First-principles data

compound	space group	case	method	remark	result	lab value
Sr2Ni3	P-3m1	(10-10) surface, 14.0 Å film	PBEsol	-	DOS near E_F (about ±0.2 eV) 1.093 states/eV per atom	-
Zn₇AlS₅Te₃	P1, no. 1	intermediate pair	MS-B86bl	doubtful: it includes the strain energy of another functional's geometry	defect–defect interaction energy (negative if attractive) 0.055 eV	-
Ni₂CoMo(100) slab	I4/mmm, no. 139	film thickness 3.5 Å	LDA	-	calculated energy gap 0.0 eV	-
GaBiTeO₆	P312, no. 149	-	HSE06	-	calculated maximum gap around the Fermi energy 3.585 eV; calculated energy separation between the highest filled and lowest empty states 3.585 eV	band gap = 3.49 eV (298 K, UV-vis diffuse reflectance)
PtYSi	Pnma, no. 62	-	PBEsol	-	DOS near E_F (about ±0.4 eV) 0.413 states/eV per atom	-
ZnCa	P6₃/mmc, no. 194	-	r2SCAN+rVV10	-	DOS near E_F (about ±0.4 eV) 0.680 states/eV per atom	-
Al₂InAs₃	Cmc2₁, no. 36	Se(As) (next to 3 Al and 1 In), Se doping level: 16.7%	HSE06	-	calculated maximum gap around the Fermi energy 1.375 eV; calculated energy separation between the highest filled and lowest empty states 0.000 eV	-
tetragonal silicon disulfide	I4̄2d, no. 122	-	r2SCAN	-	cell length a 5.545 Å; lattice constant c 8.696 Å	a = 5.42, c = 8.718 Å (X-ray diffraction)
Pt₃YP(100) slab	I4mm, no. 107	film thickness 7.9 Å	PET-OMAD-S (machine-learned potential)	-	surface energy σ 1.5 J/m^2	-
In₂Zn	Fm3̄m, no. 225	neutral Zn(In), Zn-rich case, periodic cell with 24 atoms	r2SCAN	-	formation energy 0.3 eV	-
tantalum diarsenide	-	(101)-oriented film, thickness ≈ 10 Å, Si substituted for the outermost As	r2SCAN	-	DOS near E_F (about ±0.2 eV) 0.381 states/eV per atom	-
Pt₂Te(0001) slab	P6₃/mmc, no. 194	film thickness 8.7 Å	SevenNet-l3i5 (machine-learned potential)	-	surface energy σ 1.8 J/m^2	-
Pb₈S₅Se₃	P1, no. 1	In(Pb) (site 3 of 8), 1 of 16 replaced	HSE06	-	calculated maximum gap around the Fermi energy 0.811 eV; calculated energy separation between the highest filled and lowest empty states 0.000 eV	-
orthorhombic SnTi₃	-	-	MACE-MPA-0 (machine-learned potential)	-	E_f -0.3 eV per atom	-
CoZr₄(010) slab	Ibam, no. 72	film thickness 12.6 Å	GAM	-	electron work function 3.3 eV	-
GeSi8C	Cm	neutral Ge-on-Si antisite (site 3 of 8), 60-atom cell	r2SCAN	-	average outward breathing displacement of the defect's nearest neighbours 0.032 Å; greatest distance moved by any host atom 0.039 Å	-
Mg3Ir2PdIn3	-	(10-10) film, about 13 Å thick (on the ordered crystal's own axes), with Ga for the outermost In	LDA	-	DOS near E_F (about ±0.2 eV) 0.384 states/eV per atom	-
Mn2FePd3Ni3	R32	-	HSE06	not the ground state	calculated energy gap 0.0 eV	-
CuAl7	Fm-3m	neutral Al vacancy (next to 10 Al and 2 Cu), 64-atom cell	SG4	-	DOS near E_F (about ±0.4 eV) 0.393 states/eV per atom	-
AuPd₃P₈	R3̄, no. 148	neutral V(Pd), 24-atom supercell	BEEF-vdW	-	DOS near E_F (about ±0.4 eV) 0.374 states/eV per atom	-
Ag₂GeSiTe₄	Fmm2, no. 42	-	PET-MAD-S 1.6 (machine-learned potential)	-	polycrystalline shear modulus in the Voigt-Reuss-Hill approximation 12.39 GPa; polycrystalline Young's modulus (Hill) 33.16 GPa; Hill-averaged Poisson ratio 0.338	-
SnIn₂AgAu₂	P4̄m2, no. 115	-	HSE06	doubtful	DOS near E_F (about ±0.4 eV) 0.355 states/eV per atom	-
Mn₂PAs	Pmn2₁, no. 31	neutral P(Mn) (site 2 of 2), 32-atom simulation cell, with respect to the elemental phases	BEEF-vdW	doubtful: it includes the strain energy of another functional's geometry	formation energy 2.8 eV	-
La2Ni3Si2	C2/m	(100) surface, 9.5 Å film	HISS+SOC	-	electron work function 2.4 eV	-
Ba₃Ge₄	Cmmm, no. 65	neutral Geᵢ, Ba-rich case, periodic cell with 28 atoms	AM05	doubtful: it includes the strain energy of another functional's geometry	formation energy 1.7 eV	-
K2NaGaAs2	-	(010) film, about 7 Å thick, with Rb for the outermost K	r2SCAN	-	electron affinity χ 1.0 eV	-
Rh₂FeTi₃(101) slab	P4/mmm, no. 123	film thickness 11.2 Å	OFR2	-	DOS near E_F (about ±0.2 eV) 0.772 states/eV per atom	-
Al₄FeV₃Mn₈	Pm3̄m, no. 221	-	r2SCAN	doubtful	E_f -0.3 eV per atom	-
Au₅Hf₃(110) slab	P4/mmm, no. 123	film thickness 12.4 Å	TM	-	electron work function 4.5 eV	-
ZrTeS4	Pmn21	As substituting for S (site 1 of 4), 1 in 16	PET-OMat-S+D3(BJ) (machine-learned potential)	-	substitutional energy 2.1 eV	-
MoTa₂	P4/nmm, no. 129	Mn(Mo), 1 of 8 replaced	SevenNet-0 (machine-learned potential)	-	substitutional energy 0.5 eV	-
NiNb(110) slab	P4/mmm, no. 123	film thickness 13.4 Å	LDA	-	electron work function 4.4 eV	-